PBE run on cesium hexabromoplatinate(IV), (110) surface slab, about 8 Å thick (on the ordered crystal's own axes), with F for the outermost Br finished: mean nearest-neighbour (NN) spacing = 2.521 Å, geometric thickness (center to center of the outermost atoms) = 5.620 Å, distance from a substituted site to the nearest host atom in the film = 2.036 Å
PBEsol run on Sc2BiO4Br, (101) surface slab, about 7 Å thick (on the ordered crystal's own axes) finished: a = 3.887 Å, length of lattice vector b = 10.28 Å, mean nearest-neighbour (NN) spacing = 2.092 Å, geometric thickness (center to center of the outermost atoms) = 6.292 Å
r2SCAN run on Zn2SiGeAs4 (I-4) finished: volume = 22.0 Å³ per atom
PBEsol run on CdSn2Te3 (P-3m1), Cd_i^{0}, 24-atom cell finished: DOS within ~0.4 eV of E_F = 0.233 states/eV per atom
PBEsol run on Al5GaN6 (C2/m) finished: average distance d_avg from Al to the 6 nearest atoms = 2.032 Å
PBE run on AgP2SbSe6 (C2), two-dimensional crystal, 2 layers finished: ionization energy = 5.34 eV
PBE run on Be3Zn3Se3Te2S (P31m) finished: conduction-band effective mass = 0.46 m0
PBEsol run on HfZr2S6 (P-3m1), Ti_Hf, 1 in 4 (remark: doubtful: it includes the strain energy of another functional's geometry) finished: substitution energy = 0.93 eV
HSE06 run on zircon-type lanthanum orthovanadate, N_O, 12.5% N finished: computed occupied-unoccupied gap = 2.026 eV, cell spin magnetic moment = 1 Bohr magnetons, maximum spin magnetic moment on a single atom = 0.576 Bohr magnetons
PBE run on zinc-blende copper monochloride (F-43m) finished: a = 5.426 Å, mass density = 4.116 g/cc, mean nearest-neighbour (NN) spacing = 2.349 Å, minimum nearest-neighbour distance = 2.349 Å; vs measured: a = 5.42 Å (ZnS type), density = 4.14 g/cm³ (γ, zincblende)
PBEsol+D3(BJ) run on KCuS2(100) slab (Cmcm), 8.1 Å film finished: electron affinity (EA) = 4.37 eV
PBE run on tetragonal barium dioxide(001) slab (I4/mmm), 13.8 Å film finished: electron affinity (EA) = 1.95 eV
HSE06@PBE run on disilicon dinitride oxide(010) slab (Cmc21), 8.2 Å film finished: electron affinity (EA) = 2.94 eV
r2SCAN run on SnSiO4 (C2221), V_O^{0} (site 2 of 2), 24-atom cell finished: computed largest energy gap near the Fermi level = 3.679 eV, computed occupied-unoccupied gap = 3.679 eV
MACE-MPA-0 (machine-learned potential) run on SnGe4Te5 (Cm) finished: formation enthalpy = -0.15 eV/atom
PBE+D3(BJ) run on CuHFCl (R3m), Pb_Cu, under -1% of biaxial strain in the (0001) plane (on the ordered crystal's own axes), 1 in 8 finished: a = 3.815 Å, c lattice constant = 16.67 Å, ⟨d_NN⟩ (dopant site, 3-fold coordination) = 2.614 Å, volume change per atom = 2.098 %
PBEsol run on beta-trigermanium tetranitride(0001) slab (P63/m), 4.6 Å film finished: ionization energy = 6.14 eV
HSE06@PBE run on InGaP2 (P3m1) finished: computed band gap = 1.44 eV; vs measured: InGaP2 (alloy, F-43m): band gap = 1.9 eV (295 K)
r2SCAN+D3(BJ) run on alpha-argentic fluoride (Pbca) finished: a = 5.206 Å, length of lattice vector b = 5.645 Å, c lattice constant = 5.564 Å, mass density = 5.926 g/cc, mean nearest-neighbour (NN) spacing = 2.085 Å, average interlayer spacing = 2.782 Å; vs measured: a = 5.101, b = 5.568, c = 5.831 Å (diffraction, on the paper's own axes), density = 5.942 g/cm³ (293 K)
HSE06@PBE run on InBPSb (P3m1) finished: computed band gap = 0.79 eV
r2SCAN run on Ga2SSe, two-dimensional crystal (remark: doubtful) finished: electron affinity (EA) = 3.95 eV
PET-OMAD-S (machine-learned potential) run on Zn4Te2SSe (Amm2) finished: bulk elastic modulus = 57 GPa
PBEsol run on MnFeAl2(110) slab (P4/mmm), 6.1 Å film finished: DOS within ~0.2 eV of E_F = 1.126 states/eV per atom, spin polarization P close to the Fermi level = -51.91 %, maximum spin magnetic moment on a single atom = 2.798 Bohr magnetons
LDA run on Mo2ReS5Se (Cm) finished: formation enthalpy = -0.89 eV/atom